Computed values

| crystal | space group | case | functional | remark | result | experimental value |
|---|---|---|---|---|---|---|
| Pb1 Sn1 Te2 | R-3m, rhombohedral | - | PBEsol | without LO-TO splitting | top optical phonon 110 cm⁻¹ | Pb0.5Sn0.5Te (alloy, cubic rocksalt, Fm-3m): highest zone-centre phonon = 41.13 cm⁻¹ (300 K, inelastic neutron scattering) |
| Ge5 Sn1 | I-4m2, tetragonal | - | PBEsol | - | volume 25 Å³ per atom | - |
| ordered Nb₀.₈Ta₀.₂N | I4/mmm, tetragonal | - | HSE06 | - | calculated band gap 0.0 eV | - |
| S2 Ti1 | - | 2D sheet | RPBE | - | electron affinity 5.6 eV | - |
| Na2HPO4 | P21 | - | HSE06@PBE | - | calculated band gap 6.8 eV | - |
| Bi1 Co2 O6 Ti1 | R3, rhombohedral | - | PET-OMat-S (machine-learned potential) | - | volume 11 Å³ per atom | - |
| O9 Pb3 Sn1 Ti2 | P4/mmm, tetragonal | - | SevenNet-l3i5 (machine-learned potential) | without LO-TO splitting | top optical phonon 728 cm⁻¹ | - |
| Ti2Pt2GeSi | P-4m2 | -0.75% biaxial strain in the (001) plane | PBEsol | - | energy relative to the unstrained cell 1.240 meV/atom; mean in-plane stress, positive in tension -1.540 GPa | - |
| theta-Al₂O₃ | - | -1% strain applied along the [001] axis | PBEsol | - | volume 9 Å³ per atom | unstrained Al2O3 (C2/m): volume = 9.37 Å³/atom (diffraction) |
| Ni3 Zr1 | Pm-3m, cubic | fixed TiNi₃ cell | SevenNet-l3i5 (machine-learned potential) | - | bulk modulus 318 GPa | - |
| C | Fd-3m, cubic | - | optB88-vdW | - | volume 6 Å³ per atom | volume = 5.67 Å³/atom (diffraction) |
| Cd1 S1 Se2 Zn2 | P3m1, trigonal | pressure: 0.5 GPa | PBEsol | doubtful | mean electronic relative permittivity 7.112 | - |
| ordered AlSb₀.₈As₀.₂ | I-4, tetragonal | - | PET-MAD-S 1.6+D3(BJ) (machine-learned potential) | - | energy of formation -0.3 eV per atom | - |
| Mo1 Nb1 Ru6 | P4/mmm, tetragonal | ε_biax = +2% in the (001) plane | PET-OMat-S (machine-learned potential) | - | volume 15 Å³ per atom | - |
| Ge1 O6 Pb1 Ti2 | I4mm, tetragonal | ε_biax = -2% in the (001) plane | PBE | - | hole mass (harmonic mean over directions) 0.869 m_e; energy relative to the unstrained cell 6.332 meV/atom; mean in-plane stress, positive in tension -3.652 GPa | - |
| trigonal Se | P3221 | +1% uniaxial strain along [0001] | HSE06@PBE | - | calculated smallest direct gap 0.916 eV | unstrained Se (P3221): smallest direct gap = 1.95 eV (at an unstated temperature) |
| ScGaN2 | P3m1 | +3% biaxial strain in the (11-20) plane | PBE | - | strain normal to the (11-20) plane -2.216 % | - |
| ordered Mg₀.₄Zn₀.₆O | I-4m2, tetragonal | - | PBE+D3(BJ) | doubtful: it includes the strain energy of another functional's geometry | energy of formation -1.9 eV per atom | - |
| Au2 Sc1 | I4/mmm, tetragonal | - | PW91 | - | volume 18 Å³ per atom | - |
| ordered Sc₀.₅In₀.₅N | Pmn2₁, orthorhombic | +2.4% strain applied along the [001] axis | r2SCAN+D3(BJ) | - | mean electron mass 0.34 electron masses | - |
| C8 Si7 Zr1 | P3m1, trigonal | - | PBEsol | doubtful: it includes the strain energy of another functional's geometry | energy of formation -0.2 eV per atom | - |
| β-Sb₂Te₃ | - | - | LDA | - | volume 31 Å³ per atom | Sb2Te3 (R-3m): volume = 31.24 Å³/atom (diffraction) |
| NaLiH2 | P4/mmm | +1% biaxial strain in the (001) plane | PBE+D3(BJ) | - | calculated smallest direct gap 3.981 eV | - |
| Li1 Pd7 | Fm-3m, cubic | - | LDA | - | volume 14 Å³ per atom | - |